MgAl2S4 (Pnma); r²SCAN; calculated bandgap: 3.5 eV; vs experiment: optical gap 4.33 eV (at 13 K, by optical absorption, on a single crystal)
monoclinic BaGa$_2$Ge$_2$O$_8$ (C2/c); r²SCAN; crystal density: 4.44 g/cc; energy relative to competing phases: 16 meV/atom; cohesive energy of the solid: 5.14 eV/atom
hexagonal As$_7$C$_8$SiTi$_{16}$ (P$\bar{6}$m2); r²SCAN; calculated bandgap: 0.0 eV
trigonal InPt$_2$Te$_3$ (0001) surface (P$\bar{3}$m1); RPBE (remark: on (0001), next to In, Pt and Te); RPBE energy of O$_2$ fragments coadsorbed on neighboring sites: -0.89 eV
orthorhombic B$_2$CeOsRu$_2$ (Cmmm); RPBE; ΔE_N (RPBE): -1.13 eV
Ag8Zn2In (C2/m); r²SCAN; *H$_2$O adsorption energy ΔE from r2SCAN: -0.27 eV; *NH$_3$ adsorption energy ΔE from r2SCAN: -0.50 eV; H$_2$O adsorption energy minus NH$_3$ adsorption energy with the r2SCAN meta-GGA functional: 0.236 eV
orthorhombic In$_3$Sb$_3$Zr$_{10}$ (Fmm2); r²SCAN; crystal density: 7.51 g/cc; energy relative to competing phases: 0 meV/atom; cohesive energy of the solid: 5.09 eV/atom; total density of states (TDOS) at E$_F$: 0.60 per eV per atom
orthorhombic C$_4$NbScZr$_2$ (Cmmm); r²SCAN (remark: 100% if the elements aren't told apart); fraction of the Wulff shape covered by the predominant {hkl} family: 67 %
Mg3WN4 (Pmn21), reaction: release_N2; the RPA on a reaction (on r2SCAN's orbitals, with some energies from r2SCAN+rVV10) (remark: with the correction of another form of a product); RPA N$_2$ release energy: 1.72 eV per molecule
monoclinic O$_4$ReV (C2/m), Vac$_{\mathrm{O}}^{0}$ defect, O-rich; r²SCAN; defect formation energy: 4.7 eV
tetragonal Nb$_5$Sb$_2$Zn (I4/mcm); r²SCAN; elastic shear modulus: 85 GPa; modulus of elasticity in tension: 219 GPa
tetragonal CuIn$_3$Sb$_2$Te$_2$ (P$\bar{4}$m2); HSE06; valence band complexity factor N$_v$*K* from HSE06: 0.9; smallest principal hole effective mass (HSE06): 0.38 m0; largest principal hole effective mass (HSE06): 0.42 m0; min[E$_{VB1}$(k) − E$_{VB2}$(k)] for the top two valence bands near the VBM (HSE06): 0.04 eV; assured p-type complexity factor at the HSE06 level: 0.9; assured DOS mass m$_d$* for holes from HSE06: 0.37 m0
PKU-5 (Al4B6O15), (40-41) surface; r²SCAN (remark: may be polar); surface energy σ: 1.4 J m-2
paraelectric ISSb; r2SCAN+rVV10; bulk modulus B$_0$: 22 GPa
orthorhombic In$_3$Ni (Pnma); r2SCAN+rVV10; V/N: 20 Å³ per atom
HfZrMo4 (F-43m), (311) surface; r²SCAN (remark: on the first side of (311), with the saddle 0.53 eV below the gas); DFT-r2SCAN reaction barrier for H$_2$ dissociation starting from the free molecule and clean surface: 0 eV
hexagonal Fe$_3$MnZr$_2$ (P6$_3$/mmc); r²SCAN; crystal density: 7.34 g/cc; energy relative to competing phases: 23 meV/atom; cohesive energy of the solid: 4.94 eV/atom; total density of states (TDOS) at E$_F$: 0.38 per eV per atom
Ag2NiF4 (P21/c), (011) surface; r²SCAN; surface energy σ: 0.5 J m-2
trigonal F$_6$Hg$_3$O$_2$Si (P$\bar{3}$m1); HSE06+D3; calculated E$_g$^dir: 3.79 eV; calculated SOC-corrected band gap: 3.66 eV; crystal density: 6.87 g/cc; energy relative to competing phases: -82 meV/atom
tetragonal BaO$_{12}$Sr$_3$Ti$_4$ (I4mm), Pb$_{\mathrm{Ti}}$ defect; the study of a defect (r2SCAN, against HSE06's band edges, with one trapped carrier's self-interaction removed); formation energy of the defect with the Fermi level at mid-gap, under growth conditions that favour it: 1.02 eV
monoclinic B$_2$Bi$_4$O$_9$ (P2$_1$/c), V$_{\mathrm{O}}^{0}$ defect, O-rich; r²SCAN; defect formation energy: 3.5 eV
Sc2Ti2O7 (Fd-3m), (110) surface, against: CdTe; band alignment in G0W0 (on r2SCAN's bands) (remark: a learned potential puts a cut that couldn't be used 0.70 J/m² lower; the crystal distorts in a learned potential); G₀W₀ CBO vs. CdTe at the lowest-energy facet: 2.50 eV; one-shot GW hole barrier ΔE$_v$ from CdTe for the most stable surface: -0.15 eV; limiting energy barrier from CdTe calculated with one-shot GW: -0.15 eV
orthorhombic Ge$_2$KPt (Cmcm); r²SCAN; ΔE$_f$: -0.3 eV/atom
trigonal Hf$_3$Mn$_8$V (P3m1); r²SCAN; largest local moment: 3.18 μB; net magnetization: 0.00 T; absolute value of the spin polarization at E$_F$: 0.00 %